SOGGA gives ordered Sn0.75Si0.25 (#44) (under 0.5 GPa) a volume of 29.9 Å3/atom.
vdW-DF3-opt2 gives the strontium tungsten oxide Sr2WO4 (#139) (+3% (100) biaxial strain) a volume of 14.6 Å3/atom.
r2SCAN meta-GGA predicts that Zn4SnSeTe4 (#139) has a volume of 24.2 Å3/atom.
AM05 gives the lutetium zirconium titanium germanide LuZr4TiGe4 (#83) a volume of 18.9 Å3/atom.
GGA-PBEsol gives the samarium iridium boride SmIr3B (#221) (-0.75% (001) biaxial strain) a volume of 14.8 Å3/atom.
PET-OMAD-S+D3(BJ) (machine-learned potential) predicts that Cs3Cl2Br (#164) has a volume of 40.3 Å3/atom.
rev-vdW-DF2 gives V2WS2Se4 (#156) (opposite spins on successive (11-20) layers) a volume of 19.7 Å3/atom.
CHGNet 0.3.0 (machine-learned potential) predicts that hexagonal Gd2O2S has a volume of 17.4 Å3/atom. Experiment gives it a volume of 17.15 Å³/atom (293 K, diffraction).